(NH4)2S2O8 (P21/c): theory against experiment

Volume. Measurements give 9.40 Å³/atom (118 K, diffraction). Calculations give 9.01 Å³/atom with r2SCAN+rVV10.

Density. Experiment gives 1.982 g/cm³ (298 K). Calculations give 2.1 g/cm³ with r2SCAN+rVV10.

Formation energy. Measurements give -1648 kJ/mol, or -0.854 eV/atom (formation enthalpy, monoclinic, 298 K). Calculations give -0.928 eV/atom with r2SCAN+rVV10.